Calculated properties

* NaScHf2O6 (Pmm2, no. 25), at 4.5 GPa: DFT-PBEsol relative change in volume ΔV/V0 -3.007 %
* indium arsenide (InAs): PET-OMat-S (machine-learned potential) VRH shear modulus G 26.13 GPa, E_Hill 66.56 GPa, elastic stiffness constant C11 72.17 GPa, elastic stiffness constant C12 37.38 GPa, elastic stiffness constant C44 34.33 GPa, Poisson's ratio (Voigt–Reuss–Hill average) 0.274; vs experiment: shear modulus 29.5 GPa (isotropic average of measured elastic constants), Young's modulus 74 GPa, C11 83.3 GPa, C12 45.26 GPa (zincblende, 298 K, n-type, ultrasound), C44 39.5 GPa (zincblende), Poisson's ratio 0.3
* gallium nitride (GaN): DFT (LDA) elastic stiffness constant C33 412.8 GPa, elastic stiffness constant C44 96.34 GPa, Poisson's ratio (Voigt–Reuss–Hill average) 0.265, hardness (Vickers, empirical estimate) 17.11 GPa, longitudinal acoustic velocity (polycrystalline average) 7.521 km s⁻¹, transverse sound velocity vt of the polycrystalline aggregate 4.252 km s⁻¹; vs experiment: C33 398 GPa (wurtzite, single crystal, bulk), C44 105 GPa (wurtzite), Poisson's ratio 0.23 (wurtzite), microindentation hardness 10.2 GPa (wurtzite), longitudinal speed of sound 8 km/s (wurtzite), transverse speed of sound 4.44 km/s (from the single-crystal elastic constants)
* PtPd3SiGe3 (Pm, no. 6): DFT-PBE heat of formation -0.49 eV atom⁻¹
* 1T-tin diselenide, +2% biaxial strain in the (0001) plane, other dimensions held: PBE+D3(BJ) mean nearest-neighbour (NN) spacing 2.751 angstrom, smallest first-neighbour distance of selenium 2.751 angstrom, maximum first-shell bond length around selenium 2.751 angstrom
* Be3ZnSe4 (R3m, no. 160), on the lattice of Be3ZnS4: DFT (LDA) calculated bandgap 1.38 eV
* TaNbO5 (Pmn21, no. 31), +1.6% biaxial strain in the (001) plane: DFT-PBE E(ε) − E(0) 5.055 meV per atom, half-trace of the in-plane stress tensor (compression negative) 3.695 GPa
* SrIBr (P4/nmm), at 0.5 GPa: PET-OMat-S (machine-learned potential) volume 38.4 A^3/atom